Task: estimate the DFT-PBEsol result for Ni₅PtCo₃Fe₃ (space group Pm, No. 6) (+1.2% uniaxial strain along [001]).
Answer: maximum first-shell bond length around cobalt 2.674 Å and average transverse strain -0.395 %

Q: What does DFT-PBE give for Sn₃SiC₄ (space group P4̄3m, No. 215) (+1.5% biaxial strain in the (001) plane)?
A: The volume per atom is 14.9 Å^3/atom.

Q: What does DFT (LDA) give for β-Ge3N4 (space group P63/m) (remark: doubtful: it includes the strain energy of another functional's geometry)?
A: The total energy with respect to the Fd3̄m structure is -68.75 meV atom⁻¹.

Task: estimate the DFT-PBE result for NaPt4Sb2 (space group R-3m) (remark: doubtful).
Answer: electronic density of states near the Fermi level (within about 0.2 eV) 0.618 states/eV per atom

Q: What does rev-vdW-DF2 give for Al3B5N8 (space group Pmm2) (at 0.5 GPa)?
A: The maximum first-shell bond length around boron is 1.609 Å and the volume strain εV is -1.374 %.

Task: estimate the DFT-r2SCAN result for KBiZr2O6 (space group C2/m) (+0.75% biaxial strain in the (010) plane).
Answer: total energy per atom referenced to zero strain 1.022 meV atom⁻¹ and average in-plane stress (tensile positive) 1.196 GPa

As measured, unstrained ZnSe (F-43m) has a volume of 22.76 Å³/atom (diffraction).
Task: estimate the DFT-PBEsol result for zincblende zinc selenide (space group F4̄3m, No. 216) (-2.25% biaxial strain in the (110) plane).
Answer: volume per atom 21.8 Å^3/atom

Task: estimate the DFT-r2SCAN result for HfSnO4 (space group R-3m).
Answer: ρ 9.268 g/cm³, mean nearest-neighbour distance 2.174 Å, unit-cell parameter a 3.527 Å, cell length c 18.02 Å and mean distance between the tin site and the 8 closest atoms 2.195 Å

When Ga0.5In0.5P (alloy, F-43m) is measured, the band gap is 1.85 eV (direct).
Q: What does HSE06@PBE give for CuAu-ordered GaInP₂?
A: The calculated minimum vertical band gap is 1.464 eV.

Q: What does DFT (LDA) give for CsCuS2 (space group Cmcm)?
A: The me* is 0.95 m_0.

Task: estimate the SevenNet-0 (machine-learned potential) result for BiYPb₂O₆ (space group P4/mmm, No. 123).
Answer: volume per atom 16.4 Å^3/atom

Q: What does DFT-HSE06 give for WVSe4 (space group P21/c) (spins ferromagnetic)?
A: The highest spin moment of any atom is 1.884 Bohr magnetons.

In experiments on Al0.5In0.5P (alloy, F-43m), the smallest direct gap is 2.61 eV (film, 6e+17 carriers per cm³, p-type cladding layer in laser structure, photoreflectance).
Task: estimate the DFT-PBEsol result for InAlP2 (space group P3m1).
Answer: calculated E_gap 1.37 eV

Q: What does DFT-PBEsol give for a sheet of SnSiS2Se2 (remark: doubtful)?
A: The E_vac − EF is 5.63 eV.

Task: estimate the DFT-PBE result for Cu2AsBr (space group P3m1).
Answer: volume per atom 21.2 Å^3/atom

Q: What does DFT-PBE give for ZrCd2 (space group I4/mmm) (+3% biaxial strain in the (001) plane)?
A: The minimum optical phonon frequency ω_min at the Γ point (imaginary modes negative) is 88.68 1/cm.